Calculated properties

Experimentally, CdSe (P63mc) has a C33 of 84.5 GPa (wurtzite), a C44 of 13.2 GPa (at room temperature, on a single crystal), a Poisson's ratio of 0.37, a longitudinal speed of sound of 3.68 km/s (polycrystal, 295 K, ultrasonic pulse-echo), a transverse speed of sound of 1.54 km/s (single crystal, 300 K, piezoelectrically active shear mode) and a Debye temperature of 180 K.
Task: estimate the LAK result for wurtzite CdSe (space group P63mc).
Answer: elastic stiffness c33 62.36 GPa, elastic stiffness c44 13.80 GPa, Hill-averaged Poisson ratio 0.363, polycrystalline P-wave velocity 3.628 km/s, vt (polycrystal) 1.681 km/s and elastic Debye temperature θD 180.4 K

Q: What does WC give for La2HgGeO6 (space group P4/mmm)?
A: The electronic density of states near the Fermi level (within about 0.2 eV) is 0.221 states/eV per atom.

In experiments on unstrained PbS (rocksalt, Fm-3m), the smallest direct gap is 0.41 eV (300 K).
Q: What does HSE06@PBE give for galena (PbS) (space group Fm-3m) (+1.2% shear strain between [001] and [110])?
A: The calculated direct band gap is 0.848 eV.

Q: What does rVV10 give for trigonal B₂NP (space group P-3m1)?
A: The E_f is -0.22 eV per atom.